Simulation summary

Calculations on NiAs-type AuSn (P = 1 GPa) with MACE-MPA-0 (machine-learned potential) yield a mean atomic volume of 23.5 Å3/atom. In experiments on AuSn (P63/mmc) at ambient pressure, the volume is 22.35 Å³/atom (diffraction).
Calculations on SrHg in Pm-3m with PBE yield a DOS near EF (about ±0.2 eV) of 0.687 states/eV per atom, a mean Fermi velocity ⟨vF⟩ of 6.006 10⁵ m/s, an orientationally averaged unscreened plasma frequency of 4.997 eV and a ρ × λ (directional average) of 14.81 10⁻¹⁶ Ω m².
With PBE+D3(BJ), we obtain for SnZnO2 in P4/nmm a mean atomic volume of 14.8 Å3/atom.
Calculations on Cu2ZnHfSe4 in I-4 with WC yield a hole effective mass (harmonic mean over directions) of 0.643 m₀.
Calculations on HfNb2TiO8 in Cmm2 with PBEsol yield a formation energy from the elements of -2.99 eV per atom.
Calculations on magnetite (Fe3O4) in Fd-3m (P = 6 GPa) with PBEsol yield a DOS near EF (about ±0.4 eV) of 0.503 states/eV per atom, a spin polarization near the Fermi level of -58.49 % and a maximum local spin moment of 3.427 Bohr magnetons. In the lab, Fe3O4 (Fd-3m) at ambient pressure shows an ordered moment of 3.82 μB (for Fe, A site, polarized neutron diffraction).
With PET-OMAD-S (machine-learned potential), we obtain for WS3 in Pm-3m (+2.4% (111) biaxial strain) an E(ε) − E(0) of 8.380 meV per atom and an average in-plane stress (tensile positive) of 2.280 GPa.
Calculations on a two-dimensional (2D) nanosheet of ordered W0.5Mo0.5Se2 (in-plane strain: +2.4%, biaxial) with LAK yield an EA of 3.95 eV.